First-principles data

Crystal & Space group & System & experiment & Functional & Remark & Result \\
\hline
HgTl$_{4}$S$_{2}$ & P-1, triclinic & As substituting for S, site fraction 1/10 & - & r²SCAN & doubtful: the result may have an error that comes from the set-up or the analysis & ⟨d⟩ from the doped site to its 6 NNs 3.012 Å \\
Fe & Fm-3m, cubic & vanadium substitutional, site fraction 1/27 & - & TM & doubtful & DOS within ~0.4 eV of E$_{F}$ 1.238 states/eV per atom; spin polarization near the Fermi level 14.78 %; maximum spin magnetic moment on a single atom 1.314 μB \\
Cd2Zn4S3Se3 & P3m1 & neutral S vacancy (site 3 of 3), 48-atom cell & - & TM & - & calculated largest energy gap near the Fermi level 1.103 eV; calculated HOMO-LUMO gap 1.103 eV \\
Zr$_{2}$AlSi$_{2}$ & Immm, orthorhombic & (100)-oriented surface, 7.7 Å slab & - & rev-vdW-DF2 & - & work function Φ 4.39 eV \\
MgTi$_{2}$C & R3m, rhombohedral & (11-20)-oriented surface, 4.6 Å slab & - & DFT-LDA & - & work function Φ 3.32 eV \\
Ru$_{2}$FeAl & R-3m, rhombohedral & Au substituting for Ru, site fraction 1/16 & - & DFT-LDA & - & DOS within ~0.4 eV of E$_{F}$ 0.947 states/eV per atom; spin polarization near the Fermi level 1.90 %; total magnetization of the cell 0.648 μB; maximum spin magnetic moment on a single atom 2.628 μB \\
SrMgAg & P4/nmm & - & - & rev-vdW-DF2 & - & calculated E$_{g}$ 0.00 eV \\
Cd$_{2}$Hf$_{2}$Pt$_{3}$ & Cm, monoclinic & - & - & TASK & - & DOS within ~0.4 eV of E$_{F}$ 0.385 states/eV per atom \\
Fe$_{6}$Co$_{5}$Ni & - & (10-10)-cut slab, thickness ≈ 10 Å, indexed as {211} in the underlying cubic cell, Ru substituted for the outermost Fe & - & r²SCAN & doubtful: this method may have relaxed the cell to another structure than the given one & DOS within ~0.2 eV of E$_{F}$ 0.641 states/eV per atom; spin polarization near the Fermi level -55.52 %; maximum spin magnetic moment on a single atom 3.096 μB \\
HfNb$_{4}$N$_{5}$ & I4/m, tetragonal & (100)-oriented surface, 3.5 Å slab & - & r²SCAN & - & work function Φ 3.38 eV \\
LaCo$_{2}$As$_{2}$ & I4/mmm, tetragonal & (101)-oriented surface, 7.5 Å slab & - & optB86b-vdW & doubtful: it includes the strain energy of another functional's geometry & surface energy γ 1.22 J/m^2 \\
Ca$_{4}$FeO$_{5}$ & I4/m, tetragonal & (001)-oriented surface, 9.4 Å slab & - & HISS & - & maximum spin magnetic moment on a single atom 3.668 μB \\
Cs$_{2}$IrOCl$_{5}$ & Cmcm, orthorhombic & (001)-oriented surface, 4.3 Å slab & - & GGA-PBEsol & - & electron affinity (EA) 5.22 eV \\
ordered GaP$_{0.8}$Sb$_{0.2}$ & I-4, tetragonal & - & - & GGA-PBEsol & doubtful & effective mass of electrons 0.29 m_0 \\
LaTiGe3 & P63/mmc & Gd substituting for La, 1 in 6 & - & PBEsol+U & - & DOS within ~0.4 eV of E$_{F}$ 0.317 states/eV per atom; spin polarization near the Fermi level 0.17 %; total magnetization of the cell 7.005 μB; maximum spin magnetic moment on a single atom 6.908 μB \\
Mg$_{5}$Zr$_{4}$ & I4/mmm, tetragonal & - & - & EAM (force field) & - & bulk modulus 81 GPa \\
Pt3GeBi5 & - & (10-10) film, about 11 Å thick (on the ordered crystal's own axes), with Sn for the outermost Bi & - & GGA-PBEsol & - & work function Φ 4.36 eV \\
Heusler NbNi$_{2}$Sn & - & neutral Ni monovacancy, 32 atoms/cell & - & r²SCAN & - & mean outward displacement of first-shell atoms from the defect site -0.030 Å; maximum change in position of a host atom 0.081 Å \\
Y$_{3}$RhGa$_{3}$Sn$_{2}$ & - & (10-10)-cut slab, around 12 Å in thickness, indices relative to the ordered structure's axes, outermost Sn exchanged for Si & - & HSE & - & DOS within ~0.2 eV of E$_{F}$ 0.266 states/eV per atom \\
Mn2Fe3Ni5 & P2/m & neutral Mn vacancy, 30-atom cell, from the pure elements & - & MACE-MPA-0 (machine-learned potential) & - & ΔE$_{f}$ 1.30 eV \\
VP$_{4}$ & C2/c, monoclinic & (001)-oriented surface, 8.1 Å slab & - & DFT-LDA & - & calculated E$_{g}$ 0.00 eV \\
Li$_{3}$Tl$_{2}$Br$_{5}$ & C2/m, monoclinic & (010)-oriented surface, 8.3 Å slab & - & HSE & - & ionisation energy 6.90 eV \\
orthorhombic perovskite SrHfO$_{3}$ & Pnma, orthorhombic & Ti substituting for Sr, site fraction 1/8 & SrHfO3 (Pnma): band gap = 6.1 eV (film, spectroscopic ellipsometry) & HSEsol & - & calculated largest energy gap near the Fermi level 3.162 eV; calculated HOMO-LUMO gap 2.194 eV; total magnetization of the cell 2 μB; maximum spin magnetic moment on a single atom 1.496 μB \\
Ca$_{2}$RuH$_{6}$ & Fm-3m, cubic & (111)-oriented surface, 4.1 Å slab & - & GW (G₀W₀@r2SCAN) & doubtful & calculated minimum direct band gap 4.399 eV \\
Ir$_{2}$Sn$_{3}$ & C2/c, monoclinic & (010)-oriented surface, 12.0 Å slab & - & r²SCAN & - & mean NN distance 2.579 Å; extent of the slab's atomic coordinates along the surface normal 10.65 Å; minimum nearest-neighbour distance 2.536 Å \\
KGaH$_{2}$ & Cmcm, orthorhombic & (001)-oriented surface, 4.5 Å slab & - & HSE06+BSE & - & E$_{b}$ (lowest direct exciton) 1.283 eV; spectral position of the lowest-energy bright exciton 1.022 eV \\
Ru$_{2}$CuAl$_{3}$ & Pmma, orthorhombic & - & - & GGA-PBEsol & without LO-TO splitting & highest-frequency Γ mode without LO–TO splitting 369 cm-1 \\
W$_{6}$PtNi & P4/mmm, tetragonal & Mn substituting for Ni, site fraction 1/4 & - & PBEsol+DMFT & - & largest long-lived d-shell local moment in the paramagnetic state 2.443 μB; maximum instantaneous local moment of a d shell 2.955 μB \\
Zr2CoNi & P21/m & (010) surface, 8.0 Å film & - & r²SCAN & - & DOS within ~0.2 eV of E$_{F}$ 0.812 states/eV per atom \\
Ag$_{2}$PdSn & P-6m2, hexagonal & (11-20)-oriented surface, 9.0 Å slab & - & r2SCAN+SOC & - & DOS within ~0.2 eV of E$_{F}$ 0.474 states/eV per atom \\
LaTiAlGe$_{2}$ & I-4m2, tetragonal & - & - & DFT-LDA & doubtful: it includes the strain energy of another functional's geometry & formation energy from the elements -0.66 eV atom⁻¹ \\
Sc$_{2}$ZrNiCu$_{2}$Al$_{3}$ & Amm2, orthorhombic & neutral antisite Zr on the Cu sublattice, 36-atom cell, chemical potentials of the pure elements & - & r²SCAN & - & ΔE$_{f}$ 2.77 eV \\